Q: What does DFT (PBEsol) give for Rb2TaBr2I4 [I4/mmm]?
A: The volume is 37 Å³ per atom.

Q: What does PET-OMat-S (machine-learned potential) give for tetragonal TiRhCoIn [I-4m2]?
A: The volume is 15 Å³ per atom.

Task: estimate the GFN1-xTB (tight binding) result for orthorhombic PbGe2Si5 [Pmm2] (ε_[001] = +1.2%, uniaxial).
Answer: volume 25 Å³ per atom

Task: estimate the DFT (r2SCAN) result for Nb8Cr [I4/mmm].
Answer: volume 17 Å³ per atom

Q: What does TPSS give for tetragonal Hf2TiRu [P4/mmm]?
A: The volume is 18 Å³ per atom.

Task: estimate the hybrid DFT (HSE06) result for rhombohedral Li3TeS3F [R3m].
Answer: volume 21 Å³ per atom

Task: estimate the MS1 result for tetragonal Ca2CrO4 [I4/mmm] (nonmagnetic calculation).
Answer: volume 12 Å³ per atom

Task: estimate the DFT (r2SCAN) result for orthorhombic Sc2GeSe [Fmmm].
Answer: volume 21 Å³ per atom

Q: What does DFT (r2SCAN) give for InAlSb2 [R3m] (+2% biaxial strain in the (0001) plane)?
A: The volume is 33 Å³ per atom.

Q: What does PET-MAD-S 1.6 (machine-learned potential) give for tetragonal ordered In0.5Ga0.5As0.5Sb0.5 [P4/mmm]?
A: The volume is 24 Å³ per atom.

Q: What does MACE-MPA-0 (machine-learned potential) give for orthorhombic CaZn2O3 [Immm] (under 20 GPa)?
A: The volume is 11 Å³ per atom.

Task: estimate the DFT (PBEsol) result for CuSn [I4/mmm].
Answer: volume 19 Å³ per atom
As measured, CuSn (P63/mmc) has a volume of 19.33 Å³/atom (diffraction).

Q: What does PET-MAD-S 1.6 (machine-learned potential) give for cubic Rb2NbCl6 [Fm-3m]?
A: The volume is 28 Å³ per atom.

Q: What does DFT (PBEsol) give for orthorhombic Fe5Pt6Pd [Cmmm] (nonmagnetic calculation)?
A: The volume is 13 Å³ per atom.

Task: estimate the CHGNet 0.3.0 (machine-learned potential) result for monoclinic Na2AuCoO4 [Pm] (-2% (100) biaxial strain).
Answer: volume 14 Å³ per atom

Q: What does DFT (PBEsol) give for InAt [Fm-3m]?
A: The volume is 41 Å³ per atom.

Task: estimate the DFT (r2SCAN) result for tetragonal YMn2C2 [I4/mmm] (collinear AFM, moments changing sign from one (110) plane to the next).
Answer: volume 12 Å³ per atom

Task: estimate the vdW-DF-cx result for orthorhombic IrPb [Cmcm].
Answer: volume 21 Å³ per atom
Experimentally, IrPb (P63/mmc) has a volume of 19.21 Å³/atom (diffraction).

Q: What does DFT (r2SCAN) give for Ca4La4Sb3As [Amm2]?
A: The volume is 31 Å³ per atom.

Q: What does TM give for cubic GeSnO3 [Pm-3m]?
A: The volume is 13 Å³ per atom.

Q: What does rigid-ion Morse (force field) give for Ruddlesden–Popper Sr4Ti3O10 (under 3 GPa)?
A: The volume is 13 Å³ per atom.

Task: estimate the SevenNet-0 (machine-learned potential) result for orthorhombic ordered RbZn1.5Cd2.5PAs2 [Fmm2].
Answer: volume 26 Å³ per atom

Q: What does DFT (PBEsol) give for MnRuNi2Al4 [P4/mmm]?
A: The volume is 12 Å³ per atom.

Task: estimate the DFT (r2SCAN) result for tetragonal Li2CdSiS4 [I-42m].
Answer: volume 21 Å³ per atom

Q: What does PET-OMat-S (machine-learned potential) give for Sr2AuCuP2 [P-6m2]?
A: The volume is 22 Å³ per atom.

Q: What does rVV10 give for WTa2S2Se2Te2 [P3m1]?
A: The volume is 23 Å³ per atom.

Q: What does PET-OMAD-S+D3(BJ) (machine-learned potential) give for hexagonal SbCl5 [P63/mmc] (under 0.5 GPa)?
A: The volume is 28 Å³ per atom.
Experiment gives SbCl5 (P63/mmc) at ambient pressure a volume of 31.50 Å³/atom (diffraction).

Task: estimate the rev-vdW-DF2 result for monoclinic PdGeSe4 [P2/m] (+1% (100) biaxial strain).
Answer: volume 22 Å³ per atom

Q: What does DFT (PBEsol) give for rhombohedral Sn3CuPd2 [R-3c]?
A: The volume is 19 Å³ per atom.

Q: What does PET-OMAD-S (machine-learned potential) give for orthorhombic TaMoAsP [Imm2]?
A: The volume is 16 Å³ per atom.

Task: estimate the PET-MAD-S 1.6 (machine-learned potential) result for rhombohedral YZr2Rh4Zn [R-3m].
Answer: volume 17 Å³ per atom

Q: What does r2SCAN+D3(BJ) give for 1T-NbS2 (ε_[1-100] = -2.4%, uniaxial)?
A: The volume is 19 Å³ per atom.